{"formula": "SrAuAs", "sg": "P-6m2", "case": "+2.4% biaxial strain in the (0001) plane", "xc": "r2SCAN", "remark": "doubtful", "energy difference ΔE with respect to the unstrained lattice [meV atom⁻¹]": 15.95}
{"formula": "Fe-Ni-Sn compound Fe5Ni6Sn", "sg": "C2/m, No. 12", "xc": "r2SCAN", "mean atomic volume [Å³ per atom]": 11.9}
{"formula": "NbP6O12", "sg": "R-3, No. 148", "xc": "r2SCAN+D3(BJ)", "unit-cell edge length a [angstrom]": 10.14, "c lattice constant [angstrom]": 9.190, "crystallographic density Dx [g/cm^3]": 2.867, "mean NN distance [angstrom]": 1.633, "shortest center-to-vertex distance in the P coordination polyhedron [angstrom]": 1.594, "first-shell P bond distance (max.) [angstrom]": 1.652}
{"formula": "vanadium tin platinum sulfide VSn2PtS8", "sg": "P2/m, No. 10", "xc": "PBEsol+DMFT", "largest long-lived d-shell local moment in the paramagnetic state [μB]": 1.023, "maximum instantaneous local moment of a d shell [μB]": 1.934, "quasiparticle mass enhancement 1/Z": 2.094}
{"formula": "C18H16N2O4", "sg": "P-1, No. 2", "case": "at 3 GPa", "xc": "rVV10", "remark": "doubtful", "hole conductivity effective mass (directional harmonic mean) [m₀]": 4.092}
{"formula": "Ba-Pd-Li-Ga compound Ba2PdLi3Ga4", "sg": "P-4m2, No. 115", "xc": "r2SCAN+SOC", "mean atomic volume [Å³ per atom]": 23.2}
{"formula": "hafnium tin sulfide HfSn2S6", "case": "two-dimensional crystal", "xc": "LDA", "ionization potential [eV]": 6.80}
{"formula": "Ag2CdSiS2Se2", "sg": "C2, No. 5", "case": "+1.6% biaxial strain in the (001) plane", "xc": "HSE06", "first-shell Cd bond distance (max.) [angstrom]": 2.680}
{"formula": "MoP", "sg": "P-6m2", "case": "+3.6% shear strain between [11-20] and [0001]", "xc": "r2SCAN", "mean NN distance [angstrom]": 2.417, "shortest center-to-vertex distance in the Mo coordination polyhedron [angstrom]": 2.417, "first-shell Mo bond distance (max.) [angstrom]": 2.492}
{"formula": "K2Li4SbAs", "sg": "Pmm2", "case": "+0.75% biaxial strain in the (001) plane", "xc": "HSE06", "mean atomic volume [Å³ per atom]": 25.6}
{"formula": "PdAl2", "sg": "Fm-3m", "xc": "LDA", "mean atomic volume [Å³ per atom]": 16.6}
{"formula": "C10H9N3", "sg": "P-1, No. 2", "case": "at 0.5 GPa", "experimental value": "C10H9N3 (P-1) at ambient pressure: volume 10.40 Å³/atom (200 K, diffraction)", "xc": "rVV10", "mean atomic volume [Å³ per atom]": 9.4}
{"formula": "C14H30Cl2N4O8", "sg": "P1, No. 1", "case": "at 2 GPa", "experimental value": "C14H30Cl2N4O8 (P1) at ambient pressure: volume 8.63 Å³/atom (293 K, diffraction)", "xc": "rVV10", "mean atomic volume [Å³ per atom]": 7.6}
{"formula": "MnC18N5H16O4", "sg": "P-1", "case": "+4.5% uniaxial strain along [001], other dimensions held", "xc": "r2SCAN+SOC", "maximum local spin moment [μB]": 3.645, "magnitude of the largest atomic orbital magnetic moment [μB]": 0.016}
{"formula": "tin molybdenum sulfide SnMoS4", "case": "two-dimensional crystal, +0.8% biaxial strain in its plane", "xc": "HSE06", "ionization potential [eV]": 6.12}
{"formula": "Hf4ZrSe8Te2", "sg": "P3m1, No. 156", "xc": "rev-vdW-DF2", "mean atomic volume [Å³ per atom]": 25.9}
{"formula": "NaB6C", "sg": "Amm2, No. 38", "case": "+3% biaxial strain in the (001) plane", "xc": "rSCAN", "calculated Eg^dir [eV]": 1.590}
{"formula": "Sn-Bi compound Sn3Bi", "sg": "I-42d, No. 122", "xc": "PBEsol", "lowest optical-branch frequency at the BZ center (negative for an imaginary mode) [cm⁻¹]": 16.03}
{"formula": "Ti-Co-Al compound Ti2Co4Al3", "sg": "P-3m1, No. 164", "xc": "r2SCAN-L", "density of electronic states g(E) within roughly 0.2 eV on either side of the Fermi level [states/eV per atom]": 0.457, "spin polarisation near the Fermi level [%]": 27.02, "maximum local spin moment [μB]": 1.026}
{"formula": "NbMo3Se6Te2", "sg": "P3m1, No. 156", "xc": "r2SCAN+D3(BJ)", "mean atomic volume [Å³ per atom]": 22.0}
{"formula": "scandium bismuth sulfide Sc4BiS3", "sg": "I4/mmm, No. 139", "case": "-2% uniaxial strain along [110]", "xc": "r2SCAN", "mean ε_trans [%]": 0.604}
{"formula": "Hg4ZnSeTe4", "sg": "R3m, No. 160", "case": "-1% uniaxial strain along [0001]", "xc": "PBEsol", "energy difference ΔE with respect to the unstrained lattice [meV atom⁻¹]": 0.601, "uniaxial stress (+ tensile, − compressive) [GPa]": -0.578}
{"formula": "hexagonal SrNiO3", "sg": "P63/mmc", "case": "+1.6% biaxial strain in the (11-20) plane", "xc": "HSE06", "remark": "doubtful", "electron band mass [m₀]": 1.29}
{"formula": "Zr2CoPtCu2Ga2", "sg": "P-4m2, No. 115", "xc": "LDA", "remark": "doubtful: it includes the strain energy of another functional's geometry", "enthalpy of formation [eV/atom]": -0.52}
{"formula": "Cd4HgS4Te", "sg": "Cm, No. 8", "xc": "PBEsol", "enthalpy of formation [eV/atom]": -0.48}
{"formula": "Pt5Zn", "sg": "P4/mmm", "xc": "PET-OMat-S (machine-learned potential)", "bulk modulus [GPa]": 218}
{"formula": "In4AsSb3", "sg": "Pmm2, No. 25", "xc": "r2SCAN", "mean atomic volume [Å³ per atom]": 33.5}
{"formula": "BiTlSeTe", "sg": "P-6m2, No. 187", "xc": "PET-OMat-S (machine-learned potential)", "remark": "without LO-TO splitting", "highest-frequency Γ mode without LO–TO splitting [cm⁻¹]": 147}
{"formula": "AgCd2InS4", "sg": "Cm", "xc": "r2SCAN", "unit-cell edge length a [angstrom]": 15.15, "length of lattice vector b [angstrom]": 4.133, "c lattice constant [angstrom]": 7.198, "crystallographic density Dx [g/cm^3]": 4.765, "mean NN distance [angstrom]": 2.489, "conventional unit-cell parameter β [degrees]": 117.1}
{"formula": "MoGe", "sg": "Pnma", "xc": "BLYP", "density of electronic states g(E) within roughly 0.2 eV on either side of the Fermi level [states/eV per atom]": 0.348}
{"formula": "MnGeN2", "sg": "P63/mmc", "xc": "HISS", "magnetic moment per atom [μ_B/atom]": 0.75}
{"formula": "C2H12F6N6Ti", "sg": "C2/m, No. 12", "case": "at 8 GPa", "xc": "PET-OMat-S+D3(BJ) (machine-learned potential)", "lowest optical-branch frequency at the BZ center (negative for an imaginary mode) [cm⁻¹]": 88.37}